{"compound": "MnFe2Co", "space_group": "R-3m", "system": "+2% uniaxial strain along [11-20]", "method": "GGA-PBE", "remark": "doubtful", "lattice constant c [Å]": 24.42, "density [g/cm³]": 8.452, "mean distance to the nearest neighbour [Å]": 2.490, "shortest distance from Co to its first shell of neighbours [Å]": 2.490, "longest distance from Co to its first shell of neighbours [Å]": 2.544, "mean transverse strain [%]": -0.519}
{"compound": "Ga2CS", "space_group": "P3m1", "system": "+2% biaxial strain in the (0001) plane", "method": "GGA-PBE", "lattice constant c [Å]": 6.185, "density [g/cm³]": 4.374, "strain normal to the (0001) plane [%]": -0.855}
{"compound": "hexagonal In2 Mn1 O6 Ti1", "space_group": "P-6m2, hexagonal", "system": "[11-20] axis strained uniaxially by -2%", "method": "DFT-LDA", "lattice constant c [Å]": 11.98, "density [g/cm³]": 6.301, "mean distance to the nearest neighbour [Å]": 1.965, "shortest distance from O to its first shell of neighbours [Å]": 1.890, "longest distance from O to its first shell of neighbours [Å]": 2.224, "mean transverse strain [%]": 0.721}
{"compound": "trigonal As1 Ga2 N1", "space_group": "P3m1, trigonal", "system": "under biaxial strain of +1% in the (10-10) plane", "method": "GGA-PBE", "lattice constant c [Å]": 6.159, "density [g/cm³]": 5.384, "mean distance to the nearest neighbour [Å]": 2.120, "shortest distance from Ga to its first shell of neighbours [Å]": 1.980, "longest distance from Ga to its first shell of neighbours [Å]": 2.176, "strain normal to the (10-10) plane [%]": -0.753}
{"compound": "tetragonal Mn1 O6 Sr2 Ti1", "space_group": "P4/mmm, tetragonal", "system": "[100] axis strained uniaxially by -1%", "method": "DFT-LDA", "remark": "not the ground state", "lattice constant c [Å]": 7.584, "density [g/cm³]": 5.668, "mean distance to the nearest neighbour [Å]": 2.032, "shortest distance from Ti to its first shell of neighbours [Å]": 1.889, "longest distance from Ti to its first shell of neighbours [Å]": 1.944, "mean transverse strain [%]": 0.239}
{"compound": "tetragonal HfGeO4 (hafnium germanate)", "space_group": "I4_1/a, tetragonal", "system": "[110] axis strained uniaxially by +2.25%", "measured": "unstrained HfGeO4 (scheelite, I41/a): a = 4.85, c = 10.5 Å", "method": "GGA-PBE", "lattice constant c [Å]": 10.58, "density [g/cm³]": 8.136, "mean distance to the nearest neighbour [Å]": 1.856, "shortest distance from Hf to its first shell of neighbours [Å]": 2.134, "longest distance from Hf to its first shell of neighbours [Å]": 2.278, "mean transverse strain [%]": -0.753}
{"compound": "tetragonal Rb2PtCl4 (rubidium tetrachloroplatinate(II))", "space_group": "P4/mmm, tetragonal", "method": "GGA-PBEsol", "lattice constant c [Å]": 4.397, "density [g/cm³]": 3.748, "mean distance to the nearest neighbour [Å]": 2.606, "shortest distance from Cl to its first shell of neighbours [Å]": 2.305, "longest distance from Cl to its first shell of neighbours [Å]": 2.305}
{"compound": "monoclinic Cl1 Cs1 O3", "space_group": "P2_1/m, monoclinic", "method": "GGA-PBEsol", "remark": "doubtful", "lattice constant c [Å]": 7.529}
{"compound": "trigonal As2 Au1 Co1", "space_group": "P-3m1, trigonal", "system": "under biaxial strain of +1.5% in the (10-10) plane", "method": "GGA-PBE", "lattice constant c [Å]": 5.407, "density [g/cm³]": 9.766, "mean distance to the nearest neighbour [Å]": 2.487, "shortest distance from Co to its first shell of neighbours [Å]": 2.415, "longest distance from Co to its first shell of neighbours [Å]": 2.704, "strain normal to the (10-10) plane [%]": -1.796}
{"compound": "Os", "space_group": "P63/mmc", "system": "+2% uniaxial strain along [11-20]", "measured": "unstrained Os (P63/mmc): a = 2.734, c = 4.32 Å (299 K); unstrained Os (hcp, P63/mmc): density = 22.48 g/cm³ (298 K)", "method": "GGA-PBEsol", "lattice constant c [Å]": 4.293, "density [g/cm³]": 22.48, "mean distance to the nearest neighbour [Å]": 2.664, "shortest distance from Os to its first shell of neighbours [Å]": 2.664, "longest distance from Os to its first shell of neighbours [Å]": 2.784, "mean transverse strain [%]": -0.468}
{"compound": "tetragonal Cd3 S1 Te2", "space_group": "I-4m2, tetragonal", "system": "under biaxial strain of +1% in the (100) plane", "method": "GGA-PBE", "lattice constant c [Å]": 19.15, "density [g/cm³]": 5.295, "mean distance to the nearest neighbour [Å]": 2.735, "shortest distance from S to its first shell of neighbours [Å]": 2.628, "longest distance from S to its first shell of neighbours [Å]": 2.642, "strain normal to the (100) plane [%]": -0.848}
{"compound": "CaNiGeH", "space_group": "P4/nmm", "system": "+1% biaxial strain in the (100) plane", "measured": "unstrained CaNiGeH (P4/nmm): a = 3.999, c = 7.76 Å (powder diffraction)", "method": "GGA-PBEsol", "lattice constant c [Å]": 7.637, "density [g/cm³]": 4.785, "mean distance to the nearest neighbour [Å]": 2.305, "shortest distance from H to its first shell of neighbours [Å]": 2.289, "longest distance from H to its first shell of neighbours [Å]": 2.302, "strain normal to the (100) plane [%]": -0.458}
{"compound": "trigonal Al4 Ga1 In1 N6", "space_group": "P3m1, trigonal", "system": "under biaxial strain of +2% in the (10-10) plane", "method": "DFT-LDA", "lattice constant c [Å]": 15.77, "density [g/cm³]": 4.543, "mean distance to the nearest neighbour [Å]": 1.920, "shortest distance from In to its first shell of neighbours [Å]": 2.064, "longest distance from In to its first shell of neighbours [Å]": 2.199, "strain normal to the (10-10) plane [%]": -1.319}
{"compound": "tetragonal barium titanium oxide", "system": "under biaxial strain of +0.75% in the (100) plane", "measured": "unstrained BaTiO3 (P4mm): density = 6.08 g/cm³; unstrained BaTiO3 (tetragonal perovskite, P4mm): a = 3.99, c = 4.04 Å", "method": "GGA-PBEsol", "lattice constant c [Å]": 4.083, "density [g/cm³]": 6.042, "mean distance to the nearest neighbour [Å]": 2.082, "shortest distance from Ti to its first shell of neighbours [Å]": 1.828, "longest distance from Ti to its first shell of neighbours [Å]": 2.254, "strain normal to the (100) plane [%]": -0.496}
{"compound": "rhombohedral C1 Ga1 Ge1 Ta1", "space_group": "R3m, rhombohedral", "method": "GGA-PBEsol", "remark": "doubtful", "lattice constant c [Å]": 21.62}
{"compound": "wurtzite indium monoantimonide", "space_group": "P6_3mc, hexagonal", "system": "[1-100] axis strained uniaxially by -0.8%", "measured": "InSb (P63mc): a = 4.571, c = 7.522 Å (nanostructure, X-ray diffraction); unstrained InSb (cubic -43m, F-43m): density = 5770 kg/m³", "method": "GGA-PBE", "lattice constant c [Å]": 7.679, "density [g/cm³]": 5.464, "mean distance to the nearest neighbour [Å]": 2.852, "shortest distance from Sb to its first shell of neighbours [Å]": 2.852, "longest distance from Sb to its first shell of neighbours [Å]": 2.868, "mean transverse strain [%]": 0.219}
{"compound": "rutile germanium oxide", "space_group": "P4_2/mnm, tetragonal", "system": "under biaxial strain of +2% in the (100) plane", "measured": "unstrained GeO2 (C4 (rutile) type, P42/mnm): a = 4.4, c = 2.87 Å; unstrained GeO2 (tetragonal, P42/mnm): density = 6.239 g/cm³ (298 K)", "method": "GGA-PBE", "lattice constant c [Å]": 2.966, "density [g/cm³]": 5.830, "mean distance to the nearest neighbour [Å]": 1.922, "shortest distance from O to its first shell of neighbours [Å]": 1.922, "longest distance from O to its first shell of neighbours [Å]": 1.949, "strain normal to the (100) plane [%]": -2.115}
{"compound": "tetragonal potassium metaniobate", "measured": "a = 3.996, c = 4.063 Å (tetragonal perovskite, powder neutron diffraction)", "method": "GGA-PBE", "remark": "doubtful", "lattice constant c [Å]": 4.207}
{"compound": "Y2Ni3SbCl", "space_group": "R3m", "method": "GGA-PBE", "remark": "doubtful", "lattice constant c [Å]": 14.97}
{"compound": "orthorhombic Al1 As1 Br1 Cu1", "space_group": "I2_12_12_1, orthorhombic", "system": "under biaxial strain of +1.6% in the (001) plane", "method": "GGA-PBE", "remark": "doubtful", "lattice constant c [Å]": 11.27, "strain normal to the (001) plane [%]": -1.527}
{"compound": "tetragonal Cu2ZnSnSe4 (copper zinc tin selenide)", "space_group": "I-42m, tetragonal", "system": "[100] axis strained uniaxially by -1.6%", "measured": "unstrained Cu2ZnSnSe4 (stannite, I-42m): a = 5.688, c = 11.341 Å (300 K), density = 5.67 g/cm³ (298 K)", "method": "r²SCAN", "lattice constant c [Å]": 11.49, "density [g/cm³]": 5.652, "mean distance to the nearest neighbour [Å]": 2.435, "shortest distance from Se to its first shell of neighbours [Å]": 2.405, "longest distance from Se to its first shell of neighbours [Å]": 2.583, "mean transverse strain [%]": 0.625}
{"compound": "NiAs-type palladium monoantimonide", "system": "under biaxial strain of +4.5% in the (10-10) plane", "measured": "unstrained PdSb (B8_1 (NiAs type), P63/mmc): a = 4.078, c = 5.592 Å; unstrained PdSb (sudburyite, P63/mmc): density = 9.37 g/cm³ (directly measured)", "method": "GGA-PBE", "lattice constant c [Å]": 5.947, "density [g/cm³]": 8.697, "mean distance to the nearest neighbour [Å]": 2.779, "shortest distance from Sb to its first shell of neighbours [Å]": 2.779, "longest distance from Sb to its first shell of neighbours [Å]": 2.823, "strain normal to the (10-10) plane [%]": -5.414}
{"compound": "trigonal ordered Ga0.75Al0.25As0.25Sb0.75", "space_group": "P3m1, trigonal", "system": "under biaxial strain of +1% in the (10-10) plane", "method": "GGA-PBE", "lattice constant c [Å]": 14.34, "density [g/cm³]": 4.854, "mean distance to the nearest neighbour [Å]": 2.622, "shortest distance from Sb to its first shell of neighbours [Å]": 2.666, "longest distance from Sb to its first shell of neighbours [Å]": 2.727, "strain normal to the (10-10) plane [%]": -0.564}
{"compound": "rhombohedral Ag3 Li3 Sn2", "space_group": "R3m, rhombohedral", "system": "[1-100] axis strained uniaxially by +0.5%", "method": "r²SCAN", "lattice constant c [Å]": 22.80, "density [g/cm³]": 6.803, "mean distance to the nearest neighbour [Å]": 2.813, "shortest distance from Sn to its first shell of neighbours [Å]": 2.799, "longest distance from Sn to its first shell of neighbours [Å]": 3.367, "mean transverse strain [%]": -0.311}
{"compound": "tetragonal Be3 Mg1 O4", "space_group": "I-42m, tetragonal", "system": "under biaxial strain of -0.5% in the (100) plane", "method": "r²SCAN", "lattice constant c [Å]": 7.760, "density [g/cm³]": 3.036, "mean distance to the nearest neighbour [Å]": 1.690, "shortest distance from O to its first shell of neighbours [Å]": 1.651, "longest distance from O to its first shell of neighbours [Å]": 1.687, "strain normal to the (100) plane [%]": 0.491}